DFT results

Calculations on CuAu-ordered CuAlSe2 (P-4m2) with GGA-PBEsol yield an elastic constant C33 of 96.65 GPa, an elastic constant C44 of 37.75 GPa, a Poisson's ratio (Hill average) of 0.330, a longitudinal speed of sound in a polycrystal of 4.803 km/s, a transverse speed of sound in a polycrystal of 2.420 km/s and an elastic Debye temperature of 291.4 K.
With r2SCAN meta-GGA, we obtain for trigonal CrW2Se4Te2 (P3m1, #156) (-3.6% uniaxial deformation along [0001], cell otherwise fixed) (remark: not the ground state; doubtful) a calculated smallest direct gap of 0.728 eV.
With r2SCAN+D3(BJ)+SOC, we obtain for MoGaSb (I4mm) an energy of formation of -0.07 eV/atom.
With r2SCAN meta-GGA, we obtain for orthorhombic ordered Cd0.5Mg0.5S (Pmn2_1, #31) (under uniaxial strain of -1.2% in the [001] direction) a longest distance from S to its first shell of neighbours of 2.546 Å and a mean transverse strain of 0.502 %.
With HSE06 hybrid DFT, we obtain for Cs2LiInCl6 (P-3m1) a calculated smallest direct gap of 5.080 eV.
Calculations on tetragonal TiCu4Te4 (I-42m, #121) (at a pressure of 8 GPa) with r2SCAN meta-GGA (remark: without LO-TO splitting) yield a top optical phonon of 311 cm-1.
Calculations on tetragonal SnGaAlMgAs4 (I-4, #82) (at a pressure of 2 GPa) with N12 yield a volume of 23.9 Å³/atom.
With r2SCAN+D3(BJ), we obtain for epsilon-InSe (P-6m2, #187) (under uniaxial strain of +2.4% in the [0001] direction) a lowest optical phonon at the zone centre (negative if imaginary) of 14.08 cm⁻¹.
With optB88-vdW, we obtain for rhombohedral TlSr2RbI6 (R3, #146) an energy of formation of -1.80 eV/atom.
Experimentally, unstrained ZnTe (zinc blende, F-43m) has a highest zone-centre phonon of 177 cm⁻¹ (single crystal, 300 K, off-resonance Raman). Calculations on ZnTe (shear strain of +3% between the [110] and [001] directions) with r2SCAN meta-GGA (remark: without LO-TO splitting) yield a top optical phonon of 179 cm-1.
As measured, Ga2MgS4 (C2/c) has a volume of 20.81 Å³/atom (diffraction). Calculations on tetragonal Ga2MgS4 (P-42m, #111) with HSE06 hybrid DFT yield a volume of 22.2 Å³/atom.
With r2SCAN+SOC, we obtain for triclinic ordered CdS0.25Te0.375Se0.375 (P1, #1) (remark: doubtful: it includes the strain energy of another functional's geometry) an energy of mixing from Cd4SSe3 and Cd4STe3 in the Pmn21 structure of 5.919 meV/atom.
Calculations on AlB2-type NbB2 (P6/mmm, #191) with PBEsol+SOC (remark: without LO-TO splitting) yield a top optical phonon of 812 cm-1.
Calculations on tetragonal AuNa5O2Te (P4/mmm, #123) with HSEsol yield a calculated smallest direct gap of 2.414 eV.
Calculations on trigonal Cd6S3Se2Te (P3m1, #156) with Stillinger-Weber (force field) yield a lowest optical phonon at the zone centre (negative if imaginary) of 35.14 cm⁻¹.
Calculations on SrAgZnGe2 (I-4m2) with r2SCAN meta-GGA yield a density of states within about 0.2 eV of the Fermi level of 0.211 states/eV per atom.